DFT results

Calculations on SmHoIn2O6 (space group Amm2, No. 38) with optB86b-vdW yield a volume of 12.7 Å³/atom.
With r2SCAN+U, we obtain for Li2WTcO6 (space group R3, No. 146) a volume of 10.1 Å³/atom.
With r2SCAN, we obtain for Gd2OsIn8 (space group P4/mmm, No. 123) a volume of 23.8 Å³/atom.
Calculations on Na2Al2As2O (space group P-6m2) with r2SCAN yield a volume of 19.4 Å³/atom.
With r2SCAN, we obtain for Ti2Mn2CuAl (space group C2/m, No. 12) a volume of 14.8 Å³/atom.
With r2SCAN, we obtain for LuPdTe (space group F-43m, No. 216) a volume of 23.6 Å³/atom.
Calculations on NaSnN (space group P63mc, No. 186) with vdW-DF-cx yield a volume of 17.5 Å³/atom. When NaSnN (P63mc) is measured, the volume is 17.44 Å³/atom (220 K, diffraction).
With PBEsol, we obtain for ScZrN2 (space group P4/mmm) a volume of 11.4 Å³/atom.
With r2SCAN, we obtain for CrMoF6 (space group P21/c, No. 14) a volume of 12.8 Å³/atom.
With r2SCAN+U, we obtain for Fe2V3O8 (space group Cmc21, No. 36) a volume of 10.7 Å³/atom.
With r2SCAN+rVV10, we obtain for molybdenite (MoS2) (space group P63/mmc, No. 194) a volume of 18.1 Å³/atom. Measurements on it find a volume of 17.73 Å³/atom (diffraction).
Calculations on Na7Bi3O10 (space group C2, No. 5) with r2SCAN yield a volume of 13.2 Å³/atom.
Calculations on Hf4NiCu (space group I422, No. 97) with r2SCAN yield a volume of 18.0 Å³/atom.
With r2SCAN, we obtain for CaIr3Ge2 (space group Imma, No. 74) a volume of 17.1 Å³/atom.
Calculations on RbSi3As3 (space group C2/m, No. 12) (spin polarization neglected) with r2SCAN yield a volume of 28.9 Å³/atom.
With r2SCAN, we obtain for LuO(OH) (space group Pnma, No. 62) a volume of 9.3 Å³/atom.
With r2SCAN, we obtain for LiSr2BrO6 (space group Fm-3m, No. 225) a volume of 11.6 Å³/atom.
Calculations on Mn2V3O8 (space group R-3, No. 148) with r2SCAN+U yield a volume of 11.5 Å³/atom.
Calculations on RbNiF4 (space group P4/mbm, No. 127) with r2SCAN+U yield a volume of 14.1 Å³/atom.
With r2SCAN, we obtain for ZrTa2Os2Ir (space group Cmmm, No. 65) a volume of 16.5 Å³/atom.
Calculations on K3Mg2PbBi3 (space group P2/c, No. 13) with r2SCAN+rVV10 yield a volume of 35.3 Å³/atom.
With r2SCAN, we obtain for LiSnN (space group R3m, No. 160) a volume of 15.4 Å³/atom.
Calculations on EuB2O2F4 (space group P1) with r2SCAN yield a volume of 11.3 Å³/atom.
With r2SCAN, we obtain for Ta9B4C7 (space group R-3m, No. 166) a volume of 10.5 Å³/atom.